| Formula | Space group | System | expt. | Functional | Remark | Result |
|---|---|---|---|---|---|---|
| Sr2Fe2BiPN | Cm | - | - | PBEsol | - | ΔE_f -0.62 eV/atom |
| WMo2S2Se4 | Cm | - | - | HSE06+D3 | - | calculated direct band gap 1.989 eV |
| Cr4Cu2CN | Pmm2 | +0.75% uniaxial deformation along [001] | - | PBEsol | doubtful | maximum distance from C to its first-shell neighbors 1.975 Å; ⟨ε_⊥⟩ -0.138 % |
| TiMo2Se2Te4 | P-6m2 | - | - | rev-vdW-DF2 | - | ΔE_f -0.50 eV/atom |
| FePd3Pt5 | Imm2 | spins alternating (001) planes | - | PBEsol | - | volume 14.5 Å³ per atom |
| Na3FeO4 | I4/mmm | - | - | MACE-MPA-0 (machine-learned potential) | not the ground state | C11 110.1 GPa; C12 44.11 GPa; C13 1.91 GPa; C33 41.60 GPa; C44 -6.59 GPa |
| Y2TaN3O | Immm | - | - | MACE-MPA-0 (machine-learned potential) | without LO-TO splitting | highest phonon wavenumber at q = 0 (without LO–TO splitting) 797 cm^-1 |
| Ca2Ni3 | P-3m1 | at the lattice parameters of Sr2Ni3 | - | PBEsol+SOC | - | density of electronic states g(E) within roughly 0.2 eV on either side of the Fermi level 0.940 states/eV per atom |
| CaFeNiSi2 | I-4m2 | - | - | HSE06 | without LO-TO splitting | highest phonon wavenumber at q = 0 (without LO–TO splitting) 392 cm^-1 |
| InPd6Te | P4/mmm | +1% uniaxial deformation along [110] | - | optB86b-vdW | - | calculated bandgap energy 0.00 eV |
| Li2RhO3 | Immm | - | - | RPA@r2SCAN | - | ΔE_f -1.50 eV/atom |
| IrMn | P4/mmm | +1% isotropic strain within the (001) plane | - | HISS | - | calculated bandgap energy 0.00 eV |
| Hf2CoCu3Al2 | P3m1 | -1.6% uniaxial strain along [11-20] | - | GAM | - | volume 15.0 Å³ per atom |
| CdMg5Se6 | P3m1 | - | - | PBEsol | - | C33 77.50 GPa; C44 13.08 GPa; Voigt-Reuss-Hill Poisson ratio ν_VRH 0.360; speed of sound (longitudinal, polycrystalline) 4.310 km s⁻¹; transverse sound velocity v_t of the polycrystalline aggregate 2.017 km s⁻¹; θ_D from the mean sound velocity 226.8 K |
| Be2Mg3SSe4 | I-4m2 | - | - | PBEsol | - | electron effective mass m* 0.26 m0 |
| FePtPd3Mn3 | Pmm2 | - | - | PBEsol | not the ground state | magnetic moment 1.90 Bohr magnetons per atom |
| BaCdTiSe4 | P21/m | +1% biaxial strain in the (100) plane | - | r2SCAN | - | volume 29.8 Å³ per atom |
| LaSbO4 | I41/a | - | - | SCAN | - | calculated bandgap energy 3.39 eV |
| PbHg3S2Se2 | Fmm2 | - | - | PET-OMat-S (machine-learned potential) | - | ΔE_f -0.20 eV/atom |
| chalcopyrite AgGaTe2 | - | -0.5% uniaxial deformation along [110] | unstrained AgGaTe2 (chalcopyrite, I-42d): band gap = 1.32 eV (direct) | r2SCAN | - | calculated direct band gap 0.721 eV |
| MoCo4Al5 | P4/mmm | - | - | PET-OMat-S (machine-learned potential) | - | volume 12.3 Å³ per atom |
| In8P7Sb | P-4m2 | - | - | GFN1-xTB (tight binding) | - | volume 27.4 Å³ per atom |
| Nb4WSe10 | R3m | -1.5% isotropic strain within the (0001) plane | - | rVV10 | - | calculated bandgap energy 0.00 eV |
| SeO2 | C2/c | - | - | rMS-RPBEl | - | electron effective mass m* 0.69 m0 |
| BaBe2ZnB2O6F2 | P-3 | external pressure of 4 GPa | - | PBEsol | - | electron effective mass m* 0.63 m0 |
| CaCuAs | P-6m2 | - | - | HSE12s | - | calculated bandgap energy 0.00 eV |
| AlB5N6 | P3m1 | external pressure of 9 GPa | - | PET-OMat-S (machine-learned potential) | - | volume 6.5 Å³ per atom |
| YGe2 | I41/amd | - | - | r2SCAN | - | C33 132.3 GPa; C44 10.30 GPa; Voigt-Reuss-Hill Poisson ratio ν_VRH 0.351 |
| WCo3Si5 | I-4m2 | - | - | LDA | - | volume 12.9 Å³ per atom |
| IrCo4Ni2 | R3m | -3% biaxial strain in the (0001) plane | - | BEEF-vdW | - | magnetic moment 1.18 Bohr magnetons per atom |
| W3MnSe8 | R-3m | - | - | HSE06 | - | magnetic moment 0.09 Bohr magnetons per atom |
| NpSn3 | P4/mmm | +0.5% biaxial strain in the (100) plane | unstrained NpSn3 (Pm-3m): volume = 24.77 Å³/atom (diffraction) | PBEsol | - | volume 24.0 Å³ per atom |